Task: estimate the hybrid DFT (HSE06) result for NaBrF$_2$ [R$\bar{3}$m, #166] (remark: doubtful: two programs disagree under PBEsol).
Answer: refractive index at 193 nm 1.984 and 193 nm extinction coefficient 0.034

Task: estimate the DFT (r2SCAN) result for In$_2$PdF$_5$ [P4/mmm, #123] (+2% biaxial strain in the (001) plane, other dimensions held).
Answer: refractive index at 193 nm 1.118 and 193 nm extinction coefficient 1.274

Task: estimate the DFT-PBEsol result for Mo$_5$W$_4$Nb [P4/mmm, #123].
Answer: refractive index at 193 nm 0.942

Q: What does DFT-PBEsol give for Cu$_2$Pd$_6$B [Fm$\bar{3}$m, #225] (+3% biaxial strain in the (001) plane) (remark: doubtful: two programs disagree under PBEsol)?
A: The refractive index at 193 nm is 1.541.

Task: estimate the BEEF-vdW result for Ga$_3$In$_3$NSb$_5$ [Pmm2, #25] (remark: doubtful).
Answer: refractive index at 193 nm 0.704

Q: What does DFT (LDA) give for TaCoSi [P-42m] (remark: doubtful)?
A: The refractive index at 193 nm is 1.387.

Q: What does DFT (r2SCAN) give for In$_5$AgAu$_3$ [I$\bar{4}$m2, #119] (remark: doubtful: two programs disagree under PBEsol)?
A: The refractive index at 193 nm is 0.758.

Q: What does DFT (r2SCAN) give for Au$_2$Pd$_3$Sr [P6/mmm, #191] (remark: doubtful: two programs disagree under PBEsol)?
A: The refractive index at 193 nm is 1.232.

Task: estimate the hybrid DFT (HSE06) result for Ga$_2$Se$_3$ [Pnma, #62] (on the lattice of Sb2Se3) (remark: doubtful).
Answer: refractive index at 193 nm 2.120 and 193 nm extinction coefficient 1.839
Experimentally, unstrained Ga2Se3 (F-43m) has a refractive index of 2.7 (Wemple-DiDomenico fit to the index from reflectance below the gap).

Q: What does DFT (r2SCAN) give for PtRb$_2$F$_5$ [P4/mmm, #123]?
A: The refractive index at 193 nm is 1.623 and the 193 nm extinction coefficient is 0.391.

Task: estimate the DFT-PBEsol result for AuCuK$_2$Cl$_6$ [I4/mmm, #139].
Answer: refractive index at 193 nm 1.975 and 193 nm extinction coefficient 0.360

Q: What does r2SCAN+rVV10 give for Ta$_8$SeS$_3$ [I4mm, #107] (at 12 GPa) (remark: doubtful)?
A: The refractive index at 193 nm is 2.342.

Task: estimate the DFT (LDA) result for MgK$_2$Cl$_2$I$_2$ [I4/mmm, #139].
Answer: refractive index at 193 nm 2.432, 193 nm extinction coefficient 1.554, n$_∞$ (orientational average) 1.835 and optical birefringence (extraordinary minus ordinary) 0.054

Task: estimate the DFT-PBEsol result for W$_2$AlNaO$_8$ [P$\bar{3}$m1, #164].
Answer: refractive index at 193 nm 2.104, 193 nm extinction coefficient 0.777, n$_∞$ (orientational average) 1.778 and optical birefringence (extraordinary minus ordinary) -0.040
In experiments on W2AlNaO8 (orthorhombic), the refractive index is 1.658 (at 589 nm, least principal value).

Q: What does DFT-PBEsol give for Sr$_2$SH$_2$ [I4/mmm, #139]?
A: The refractive index at 193 nm is 1.572, the 193 nm extinction coefficient is 1.994, the n$_∞$ (orientational average) is 2.204 and the optical birefringence (extraordinary minus ordinary) is 0.033.

Task: estimate the DFT (r2SCAN) result for GaZn$_2$Au [P4/mmm, #123] (remark: doubtful: two programs disagree under PBEsol).
Answer: refractive index at 193 nm 0.704

Q: What does MS-PBEl give for Cu$_3$Mo$_2$ [P4/nmm, #129] (on the lattice of Ta2Cu3)?
A: The refractive index at 193 nm is 1.007 and the 193 nm extinction coefficient is 2.071.

Task: estimate the DFT (r2SCAN) result for Zn$_2$Au$_2$Pd [R$\bar{3}$m, #166] (remark: doubtful: two programs disagree under PBEsol).
Answer: refractive index at 193 nm 1.368

Q: What does DFT-PBEsol give for AgSr$_2$O$_2$Cl [R$\bar{3}$m, #166]?
A: The refractive index at 193 nm is 1.927, the 193 nm extinction coefficient is 0.487, the n$_∞$ (orientational average) is 1.949 and the optical birefringence (extraordinary minus ordinary) is -0.057.

Q: What does DFT (r2SCAN) give for HfCdF$_6$ [P4/mmm, #123] (-1.5% biaxial strain in the (001) plane)?
A: The refractive index at 193 nm is 1.628 and the 193 nm extinction coefficient is 0.157.

Task: estimate the DFT (r2SCAN) result for HgSr$_2$Ge [P4/mmm, #123] (P4/mmm order with 67% unlike pairs).
Answer: refractive index at 193 nm 1.018

Task: estimate the MS-PBEl result for Cu$_3$Ti$_2$ [P4/nmm, #129].
Answer: refractive index at 193 nm 1.105 and 193 nm extinction coefficient 2.430

Q: What does DFT (r2SCAN) give for AuPt$_2$Sc [P4/mmm, #123] (remark: doubtful: two programs disagree under PBEsol)?
A: The refractive index at 193 nm is 1.117.

Q: What does DFT (r2SCAN) give for Y$_3$Mg$_2$ [P4/mmm, #123] (remark: doubtful)?
A: The refractive index at 193 nm is 1.290.